Hf3N4H (P4mm) / r²SCAN, for the best-conducting or the mean polarisation / first plasmon energy Ep (best-conducting or mean polarisation): 1.82 eV
ScTi6B4N5 (No. 160) / r2SCAN / logarithmic average phonon frequency ω_log in r2SCAN: 36.9 meV / London magnetic penetration depth of the defect-free crystal from r2SCAN: 71 nm / clean-limit coherence length (r2SCAN): 136 nm / relative width of the superconducting gap distribution on the Fermi surface (r2SCAN functional): 49 % / λ⟨ω²⟩ (r2SCAN): 1014 meV²
germanium(II) selenide (GeSe) (No. 55) / optB86b-vdW / volume: 23.9 Å3/atom [measured: GeSe (Pnma): volume 22.57 Å³/atom (diffraction)]
Cr2Nb8Mo4O7 (No. 123) / r2SCAN / net magnetic moment μ: 0.00 μ_B/atom
NiCr4Te4 (No. 215) / phonons alone in PBEsol, with the spins held in order, at 300 K / resistivity due to electron-phonon scattering at 300 K: 35.14 micro-ohm cm / phonon-limited electron mean free path at 300 K: 6.7 nm
KZn2Bi2 (I4/mmm) / r²SCAN+rVV10 / current spin polarization (I_maj − I_min)/(I_maj + I_min): 0.00 % / rms group velocity of electrons at the Fermi energy: 10.38 10⁵ m/s / smallest principal plasma frequency: 0.81 eV / resistivity–mean free path product: 26.2 10⁻¹⁶ Ω m² / minimum ρλ over the transport axes: 17.7 10⁻¹⁶ Ω m² / product of bulk resistivity and mean free path along the least favourable axis: 767.2 10⁻¹⁶ Ω m²
niobium oxydiiodide (NbOI2) (No. 5), (100) surface / r²SCAN+rVV10 / γ_surf: 0.13 J/m^2
ditantalum boride (Ta2B) (No. 87), spin-orbit: if heavy / Ziman's formula (on r²SCAN's electron-phonon coupling, with PBEsol's spin-orbit correction) / phonon-limited TCR at 300 K (r2SCAN, including any SOC correction): 0.384 % per K
Ce2CdN2Se2 (P42/nmc), (102) surface / r2SCAN / γ_surf: 0.87 J/m^2
Pt2TiO6 (Pbcn), (100) surface / r²SCAN+U / γ_surf: 1.50 J/m^2
LiTiO2 (No. 227), no spin / r2SCAN / theoretical density: 4.02 g/cm³ / DOS at the Fermi level: 0.463 per eV per atom [measured: LiTiO2 (Fm-3m): density 3.8 g/cm³ (powder, cubic, disordered Li and Ti)]
Ba2Te7O16 (No. 5) / HSE06 / calculated smallest direct gap: 4.35 eV / theoretical density: 5.08 g/cm³
Ti3NbN4 (No. 221) / r2SCAN / volume: 9.8 Å3/atom
HfOBr2 (No. 71) / DD-RSH-CAM with spin-orbit coupling / calculated Eg^dir − Eg (DD-RSH-CAM): 0.15 eV
TiTaIrPtSi2 (Pmm2) / PBEsol / net magnetic moment μ: 0.00 μ_B/atom
Hf2TaPt6 (No. 63), gap: HSE06 / Meep, on r²SCAN / mask-induced best-focus difference between two pitches: 8.7 nm / image contrast of the mask's dense lines: 92.3 %
BaGeAs8O12F6 (P2/m) / HSE06 / formation energy: -1.70 eV atom⁻¹
V2SiS4 (No. 227) / r²SCAN+rVV10 / maximum local magnetic moment: 2.20 μB / saturation magnetization: 0.00 T / energy of the lowest non-ferromagnetic order relative to the ferromagnetic state: -195 meV per magnetic atom
TlPN2 (No. 122) / r2SCAN / formation energy: -0.17 eV atom⁻¹
MgSb2I2 (No. 160), (0001) surface / r²SCAN+rVV10 / γ_surf: 0.11 J/m^2
HfZrO (P21/c), (011) surface / r2SCAN / vacuum work function: 2.75 eV
BeAl2TiO6 (No. 62) / r²SCAN, harmonic / minimum optical phonon frequency at q = 0 (r2SCAN, imaginary given as negative): 167 cm-1 / r2SCAN wavenumber of the highest optical mode at Γ excluding the non-analytical term: 908 cm-1 / lowest cell-doubling phonon frequency (r2SCAN, negative if imaginary): 96 cm-1 / wavenumber of the largest imaginary mode at the r²SCAN level (written as negative, 0 if absent): 0 cm-1 / maximum phonon frequency (r2SCAN): 1008 cm-1 / avg. phonon freq. (DFT, r2SCAN): 498 cm-1
Li2CdBr4 (No. 65) / r²SCAN+rVV10 / calculated smallest direct gap: 3.75 eV
Ho3N2 (No. 164) / r²SCAN+D4 / formation energy: -1.65 eV atom⁻¹
Nb6CuCd (No. 200) / r2SCAN / modulus of rigidity: 56 GPa / tensile modulus: 150 GPa
Y2WO6 (Pbcn) / HSE06 / calculated bandgap energy: 3.80 eV
Be4P2S (No. 119) / r²SCAN+rVV10 / theoretical density: 2.30 g/cm³ / energy relative to competing phases: 12 meV atom⁻¹ / cohesive energy: 4.25 eV atom⁻¹
LiCu2GaS4 (No. 82) / r2SCAN / formation energy: -0.65 eV atom⁻¹
Nb3VO5 (P-1) / r²SCAN+U / bulk elastic modulus: 152 GPa
Ir2Si (No. 225) / r2SCAN / modulus of rigidity: 72 GPa / tensile modulus: 199 GPa
RhIrWO6 (P321) / r²SCAN+U / formation energy: -1.45 eV atom⁻¹
LaYCS (R3m), wavelength: 850, thickness: 600, diameter: 5, bias: 1.2, gap: HSE06, bands: hse06 / HSE06, with r²SCAN's spin-orbit correction / calculated band gap energy Eg of the photodiode material: 0.72 eV